Simulation summary

1. tetragonal Ca2TiVO6 (P4/mmm): r2SCAN mean atomic volume 11.2 Å3/atom
2. rhombohedral InGaO3 (R-3), -2.4% uniaxial strain parallel to [1-100]: PET-OMat-S (machine-learned potential) mean atomic volume 11.5 Å3/atom; vs lab value: unstrained InGaO3 (P63/mmc): volume 11.42 Å³/atom (diffraction)
3. WS2, ultrathin sheet, under an in-plane biaxial strain of +0.8%: GFN1-xTB (tight binding) calculated band gap 2.00 eV
4. Ge2BiSbTe5 (Cm), +0.8% biaxial strain in the (001) plane: PBEsol lattice parameter a 13.55 Å, b-axis lattice constant 6.089 Å, unit-cell parameter c 9.517 Å, density 6.667 g cm⁻³, mean nearest-neighbour (NN) spacing 2.853 Å, smallest first-neighbour distance of tellurium 2.732 Å
5. monoclinic H4FeMnO4 (P2/m): LDA (remark: not the ground state) formation energy per atom -1.31 eV/atom
6. orthorhombic GaAlAsP (Pmm2), pressurized to 1.5 GPa: PBEsol+SOC calculated band gap 1.01 eV
7. monoclinic HfZrO4 (Pc), pressurized to 7.5 GPa: PBEsol lattice parameter a 5.006 Å, b-axis lattice constant 5.193 Å, unit-cell parameter c 5.120 Å, density 8.416 g cm⁻³, mean nearest-neighbour (NN) spacing 2.053 Å, smallest first-neighbour distance of hafnium 2.030 Å
8. rhombohedral ScAl3O6 (R3): r2SCAN average electron effective mass 0.92 m₀
9. orthorhombic YAlO3 (Imma), -2.25% uniaxial strain parallel to [100]: PBE calculated band gap 4.41 eV
10. tetragonal LaYTi2O6 (P4/mmm): PBEsol density 5.993 g cm⁻³, mean nearest-neighbour (NN) spacing 2.088 Å, lattice parameter a 3.875 Å, unit-cell parameter c 7.740 Å, mean distance between the titanium site and the 6 closest atoms 1.937 Å
11. orthorhombic LaAlO3 (Imma), under biaxial strain of +3.6% in the (001) plane, other dimensions fixed: r2SCAN strain energy E_s 39.14 meV per atom, mean in-plane stress σ_∥ (positive = tensile) 14.95 GPa
12. cubic ScNiSb (F-43m), with the lattice vectors of ScPtSb: PBE (remark: doubtful: the gap is so narrow that the bands may be inverted) average electron effective mass 0.89 m₀
13. tetragonal Na2TaNbO6 (P4/m): PBE polycrystalline shear modulus in the Voigt-Reuss-Hill approximation 106.9 GPa, isotropic Young's modulus in the Voigt–Reuss–Hill (VRH) scheme 253.5 GPa, elastic stiffness coefficient c11 221.5 GPa, elastic stiffness coefficient c12 67.71 GPa, elastic stiffness coefficient c13 61.31 GPa
14. monoclinic HfZrGe2O8 (P2), (100)-plane biaxial strain: +0.5%: PET-MAD-S 1.6 (machine-learned potential) strain energy E_s 0.452 meV per atom, mean in-plane stress σ_∥ (positive = tensile) 1.154 GPa
15. rhombohedral Cd2TiSnO6 (R3): HSE06 calculated smallest direct gap 3.941 eV
16. wurtzite CdS (P63mc), (0001)-plane biaxial strain: +1%: PBEsol (remark: doubtful) ε(0) 9.8; vs lab value: unstrained CdS (P63mc): static permittivity 9.53 (single crystal, SAW substrate)